Calculations on a film, in (100) orientation, of ordered Ba₀.₈Sr₀.₂ (≈11-Å-thick layer, film plane {210} in the underlying cubic frame, outermost Ba exchanged for Ca) with PBEsol yield an avg. NN distance r_NN of 4.039 angstrom, a thickness between the outermost atoms of 8.749 angstrom and a substituent–host nearest-neighbor distance in the film of 3.884 angstrom.
With PBEsol, we obtain for the (100) face of InBi (indium bismuthide) [P4/nmm] (slab thickness = 9.8 Å) (remark: doubtful) an electronic DOS in a window of about ±0.2 eV centered on the Fermi energy of 0.397 states/eV per atom.
With HSE06@PBE, we obtain for ordered Ge₀.₅Si₀.₅O₂ (010) [Cmmm] (slab thickness = 15.3 Å) a calculated minimum vertical band gap of 4.067 eV.
With SevenNet-0 (machine-learned potential), we obtain for a neutral N vacancy in δ′-niobium nitride [P6₃/mmc] (36-atom host supercell, Nb-rich regime) a formation enthalpy of -0.49 eV.
With r2SCAN, we obtain for a sheet of BN an E_vac − E_VBM of 6.06 eV.
With PBE, we obtain for the (11-20) surface of CuPt-ordered GaAlAs2 [R3m] (16.1 Å film) an E_vac − E_VBM of 5.10 eV.
With LDA, we obtain for CoNiSi₄ (100) [Pmmn] (slab thickness = 7.5 Å) a surface energy σ of 1.90 J/m².
Calculations on Ga₃As₂Sb (010) [Imm2] (slab thickness = 18.6 Å) with HSE06@PBE yield a calculated minimum vertical band gap of 1.138 eV.
With PBEsol, we obtain for Cr3Si-type Nb₃Pt a unit cell dimension a of 5.128 angstrom. In experiments on Nb3Pt (Pm-3n), a = 5.139 Å (diffraction).
Calculations on BTaO₄ (100) [I4₁/amd] (slab thickness = 9.3 Å) with HSE06@PBE yield an E_vac − E_VBM of 8.49 eV.
Calculations on a neutral Mn vacancy in MnS [Fm-3m] (32-atom cell, S-rich) with LDA yield a formation enthalpy of -1.75 eV.
Calculations on TiRuO₃ [R3c] with PBE yield a D_calc of 6.299 g/cm^3, an avg. NN distance r_NN of 1.979 angstrom, a unit cell dimension a of 4.873 angstrom, a c lattice constant of 15.15 angstrom and a mean nearest-neighbour (NN) distance of titanium for a coordination number of 6 of 2.036 angstrom.
With SevenNet-0 (machine-learned potential), we obtain for ordered MgZnSi₀.₅Ge₀.₅O₄ [Imm2] a shear modulus (VRH average) of 80.44 GPa, a Hill-averaged Young's modulus of 208.7 GPa, a highest Gamma-point phonon wavenumber of the calculated cell of 767.4 cm⁻¹, an excess enthalpy over a mechanical mixture of Imma MgZnSiO₄ and Imma MgZnGeO₄ of 2.345 meV atom⁻¹, a Poisson's ratio (Voigt–Reuss–Hill average) of 0.297 and a polycrystalline longitudinal elastic wave velocity v_l of 7.674 km/s.
With PBE+D3(BJ), we obtain for a 2D sheet of ordered ZrSSe₀.₅Te₀.₅ [Pm] (3 layers thick) a cleaving energy of 0.45 J/m².
Calculations on ordered Ga₀.₆Al₀.₄As₀.₄Sb₀.₆ [Cm] with LDA yield a calculated band gap of 0.27 eV.
Calculations on BiSbTe₃ [C2/m] with PBE+D3(BJ) yield a unit cell dimension a of 7.498 angstrom, a b of 4.329 angstrom and a c lattice constant of 20.10 angstrom.